Calculations on S6 Sn2 Ti1 (P-3m1, #164) with DFT (PBE) yield a hole mass (harmonic mean over directions) of 0.885 m_e.
Calculations on Na1 Rb1 S1 (P4/nmm, #129) with RPBE yield a volume of 30.7 Å³/atom. Measurements on it find a volume of 27.78 Å³/atom (diffraction).
Calculations on Ag1 Li1 Nb1 O6 Ta1 (R3, #146) with SevenNet-l3i5+D3(BJ) (machine-learned potential) (remark: without LO-TO splitting) yield a highest zone-center phonon of 750 cm-1.
Calculations on rosiaite-type nickel antimonate (P-31m, #162) with DFT-LDA yield a formation energy of -1.19 eV/atom.
Calculations on Pd1 Pt1 Sn2 (P-3m1, #164) with PET-OMat-S (machine-learned potential) yield an elastic constant C44 of 50.58 GPa, a Poisson's ratio (Hill average) of 0.362, a longitudinal speed of sound in a polycrystal of 3.758 km/s, a transverse speed of sound in a polycrystal of 1.747 km/s and an elastic Debye temperature of 213.0 K.
With revPBE, we obtain for Li2 O6 Pb1 W1 (P4/m, #83) a formation energy of -1.55 eV/atom.
Calculations on As1 In2 Sb1 (Pmn21, #31) with DFT (PBE) yield a volume of 33.0 Å³/atom.
With rigid-ion Morse (force field), we obtain for t-zirconium dioxide (-0.5% [110] uniaxial strain) (remark: doubtful; without LO-TO splitting) a highest zone-center phonon of 915 cm-1. In the lab, unstrained ZrO2 (tetragonal, P42/nmc) shows a highest zone-centre phonon of 648 cm⁻¹ (powder, Raman spectroscopy).
With PBE0, we obtain for Bi1 K2 S4 Sb1 (C2/m, #12) a calculated smallest direct gap of 2.888 eV.
With DFT (PBEsol), we obtain for Ag1 Co1 (R-3m, #166) (ferromagnetic order) a volume of 13.7 Å³/atom.
With Stillinger-Weber (force field), we obtain for CdHgSSe (R3m) (at 2 GPa) (remark: without LO-TO splitting) a highest zone-center phonon of 367 cm-1.
With DFT-LDA, we obtain for Hg1 Pb1 S2 (P3m1, #156) a hole mass (harmonic mean over directions) of 0.565 m_e.
Calculations on luzonite-type In3GaAs4 (P-43m) with PBE0 yield a calculated band gap of 1.34 eV. When In3GaAs4 (alloy, F-43m) is measured, the band gap is 0.57 eV (13 K, photoluminescence).
With HSE06@PBE, we obtain for Ge1 O8 Si2 Sn1 (P1, #1) ((001) in-plane biaxial strain of +1%, no out-of-plane cell relaxation) a calculated band gap of 4.87 eV.
With DFT (r2SCAN), we obtain for SnSi7 (P-43m) (+1% biaxial strain in the (001) plane) a lowest optical phonon at the zone centre (negative if imaginary) of 107.8 cm⁻¹.
With PBE0, we obtain for Mo1 S2 Se2 W1 (Pm, #6) (+1.5% [100] uniaxial strain) a calculated smallest direct gap of 2.718 eV. Experiment gives Mo1 S2 Se2 W1 (alloy, P63/mmc) an optical gap of 1.74 eV (nanostructure, UV-Vis absorbance).
Calculations on Na4 O9 P2 Ti1 (Cmme, #67) (+1% [001] uniaxial strain) with DFT (PBEsol) yield a calculated smallest direct gap of 2.958 eV.
With DFT (PBE), we obtain for La2 Sc1 Ti1 (Pmm2, #25) a density of states within about 0.2 eV of the Fermi level of 1.519 states/eV per atom and a mean Fermi velocity of 1.701 10⁵ m/s.
Calculations on Ba1 Ga4 Ti1 (P6/mmm, #191) with DFT (PBEsol) yield a magnetic moment of 0.18 μB/atom.
Calculations on a two-dimensional (2D) nanosheet of cadmium(II) chloride (CdCl2) with PBE0@PBE yield a calculated band gap of 6.17 eV.
Calculations on Cu3 Ni1 (Pm-3m, #221) with PET-OMat-S (machine-learned potential) yield a bulk modulus of 157 GPa.
With DFT (r2SCAN), we obtain for CdGa (Pnma) a density of 7.181 g/cm³, a mean distance to the nearest neighbour of 2.748 Å, a lattice constant b of 4.125 Å and a mean distance from the Cd site to its 10 nearest neighbours of 3.009 Å.
With DFT (r2SCAN), we obtain for Al2 As1 P1 (P3m1, #156) (+3.6% shear deformation between [0001] and [1-100]) a mean distance to the nearest neighbour of 2.397 Å, a shortest distance from P to its first shell of neighbours of 2.382 Å and a longest distance from P to its first shell of neighbours of 2.409 Å.
Calculations on Co4 Fe3 Pt1 (Cmmm, #65) with MACE-MPA-0 (machine-learned potential) (remark: without LO-TO splitting) yield a highest zone-center phonon of 260 cm-1.
Calculations on Hg2 S1 Te1 (Fmmm, #69) (at 4 GPa) with PET-OMAD-S (machine-learned potential) yield a volume of 22.6 Å³/atom.
With DFT (r2SCAN), we obtain for Fe1 Mo1 O7 Sr3 (I4mm, #107) a magnetic moment of 0.00 μB/atom.
Calculations on bismuth scandate (BiScO3) (P3m1, #156) with DFT (PBEsol) yield a density of 7.636 g/cm³, a mean distance to the nearest neighbour of 2.212 Å, a lattice constant a of 3.565 Å and a mean distance from the Bi site to its 6 nearest neighbours of 2.400 Å.
Calculations on a two-dimensional (2D) nanosheet of Ge2 S1 Se1 with DFT-LDA (remark: without LO-TO splitting) yield a highest zone-center phonon of 308 cm-1.
Calculations on Hf2 Nb1 O8 Zr1 (P-4m2, #115) (biaxially strained by -1% in the (110) plane) with PET-OMAD-S (machine-learned potential) yield an energy relative to the unstrained cell of 2.902 meV/atom and a mean in-plane stress, positive in tension of -4.403 GPa.
Calculations on CdSnSe2 (P4mm) with DFT-LDA (remark: doubtful: it includes the strain energy of another functional's geometry) yield a formation energy of -0.17 eV/atom.
Calculations on O6 Pb1 Sr1 Ti2 (P4mm, #99) with DFT (r2SCAN) yield a lowest optical phonon at the zone centre (negative if imaginary) of -71.26 cm⁻¹.
Calculations on Re1 Te4 Ti1 (P-6m2, #187) with DFT (r2SCAN) (remark: doubtful) yield a largest spin moment on one atom of 0.802 μB.